Calculated properties

With r2SCAN meta-GGA, we obtain for BaLa3Al8 (P3m1) a density of 4.587 g/cm³, a mean distance to the nearest neighbour of 3.029 Å, a lattice constant a of 5.828 Å, a lattice constant c of 9.476 Å and a mean distance from the Ba site to its 16 nearest neighbours of 3.470 Å.
With HSE06+D3(BJ), we obtain for PtTiS3Se (P3m1) (-0.8% biaxial strain in the (0001) plane) a calculated smallest direct gap of 0.869 eV.
Calculations on Au3RhHf2 (P4mm) (-0.5% uniaxial strain along [110]) with SevenNet-0 (machine-learned potential) yield a lowest optical phonon at the zone centre (negative if imaginary) of 48.01 cm⁻¹.
With DFT (PBEsol), we obtain for Nb2CuCS2 (P3m1) a calculated band gap of 0.00 eV.
With DFT-LDA, we obtain for BaAsPN4 (Cc) a calculated band gap of 2.36 eV.
With r2SCAN+D3(BJ), we obtain for antifluorite Li2O (+2.25% shear strain between [001] and [110]) an energy relative to the unstrained cell of 0.852 meV/atom and a shear stress of 1.568 GPa.
Calculations on Sc4RhIn (P4/mmm) with HSE06 hybrid DFT yield a lowest optical phonon at the zone centre (negative if imaginary) of 79.29 cm⁻¹.
Calculations on Pt3HfS8 (P-3m1) (on the lattice of TiPt3S8) with r2SCAN+D3(BJ) yield a lowest optical phonon at the zone centre (negative if imaginary) of 23.72 cm⁻¹.
Calculations on B2PSb (R3m) (at 8 GPa) with r2SCAN meta-GGA (remark: without LO-TO splitting) yield a highest zone-center phonon frequency of 818 cm⁻¹.
With rSCAN, we obtain for Ag2KRbTe2 (C2/m) a calculated band gap of 0.83 eV.
With DFT-LDA, we obtain for rock-salt NaBr (Fm-3m) a volume of 24.3 Å³ per atom. Experiment gives it a volume of 26.64 Å³/atom (diffraction).
With DFT-LDA, we obtain for Sc2Au2CuAg (I4/mmm) a density of states within about 0.4 eV of the Fermi level of 0.380 states/eV per atom.
With PET-OMAD-S+D3(BJ) (machine-learned potential), we obtain for HfLi2RbCsSe4 (P2) a formation energy of -1.30 eV per atom.
Calculations on BiIn2LaTe4 (P2/m) (+1.2% biaxial strain in the (001) plane) with HISS yield a volume of 36.4 Å³ per atom.
Calculations on ordered Mg0.5Zn1.5Ag (P6/mmm) with HSE06 hybrid DFT yield a volume of 17.7 Å³ per atom.
Calculations on TaAgAl (Imma) with EAM (force field) yield a shear modulus (Hill average) of 39.82 GPa, a Young's modulus (Hill average) of 108.5 GPa, a Poisson's ratio (Hill average) of 0.363, a longitudinal speed of sound in a polycrystal of 4.292 km/s, a transverse speed of sound in a polycrystal of 1.990 km/s and an elastic Debye temperature of 257.6 K.
With PBEsol+SOC, we obtain for hexagonal Gd2O3 (P-3m1) (-1.2% biaxial strain in the (10-10) plane) a largest spin moment on one atom of 6.735 μB and a largest orbital moment on one atom, in size of 0.016 μB.
Calculations on La2Y2O (P4/mmm) with MACE-MPA-0 (machine-learned potential) yield a highest zone-centre vibration of the computed cell of 343.7 cm⁻¹.
With DFT-LDA, we obtain for CsAgTe (P-6m2) a lowest optical phonon at the zone centre (negative if imaginary) of 60.44 cm⁻¹.
With DFT (PBEsol), we obtain for CaSiF6 (R-3) a lowest optical phonon at the zone centre (negative if imaginary) of 54.87 cm⁻¹, a mean electronic relative permittivity of 1.904, a long-wavelength refractive index (mean over directions) of 1.380 and a birefringence (extraordinary less ordinary index) of 0.002.
With MACE-MPA-0 (machine-learned potential), we obtain for Nb2ZrCN2 (I4/mmm) a shear modulus (Hill average) of 58.88 GPa, a Young's modulus (Hill average) of 165.5 GPa, an elastic constant C11 of 445.5 GPa, an elastic constant C12 of 270.3 GPa, an elastic constant C13 of 159.0 GPa and an elastic constant C33 of 552.7 GPa.
Calculations on CoTa2 (I4/mcm) with DFT (PBEsol) yield a density of states within about 0.4 eV of the Fermi level of 0.913 states/eV per atom.
Calculations on FrLi3S2 (P-3m1) with DFT (PBEsol) yield a volume of 32.2 Å³ per atom.
With r2SCAN meta-GGA, we obtain for Zr2AuAl3 (R-3m) a resistivity from phonons at 300 K (in the basal plane) of 50.42 μΩ cm, a resistivity from phonons at 300 K (along c) of 40.79 μΩ cm, an electron-phonon coupling constant λ of 0.285 and an electrons' mean free path at 300 K of 5.108 nm.
With r2SCAN meta-GGA, we obtain for Pt3Ru (Pmmm) a density of 19.23 g/cm³, a mean distance to the nearest neighbour of 2.707 Å, a lattice constant a of 2.758 Å, a lattice constant b of 3.888 Å, a lattice constant c of 5.529 Å and a mean distance from the Ru site to its 12 nearest neighbours of 2.741 Å.
With MACE-MPA-0 (machine-learned potential), we obtain for Cs6B2AsP3 (P1) a volume of 38.5 Å³ per atom.
Calculations on Zn2CdMgSe2S2 (C2) with MACE-MPA-0 (machine-learned potential) (remark: without LO-TO splitting) yield a highest zone-center phonon frequency of 316 cm⁻¹.
Calculations on FrNa2AsS4 (I-42m) (+2.25% biaxial strain in the (100) plane) with r2SCAN meta-GGA (remark: without LO-TO splitting) yield a highest zone-center phonon frequency of 399 cm⁻¹.
Calculations on WGe2 (I4/mmm) with DFT (PBEsol) yield an elastic Debye temperature of 461.0 K.
Calculations on Ca2LiPSe (P4/mmm) (-1.5% biaxial strain in the (001) plane) with DFT-LDA yield a calculated smallest direct gap of 1.136 eV.
With HISS, we obtain for CoFe5 (P-62m) a calculated band gap of 0.00 eV.
Calculations on tetragonal scheelite VBiO4 (I41/a) (+1% biaxial strain in the (001) plane) with GW (G0W0@PBEsol) yield a calculated band gap of 3.55 eV.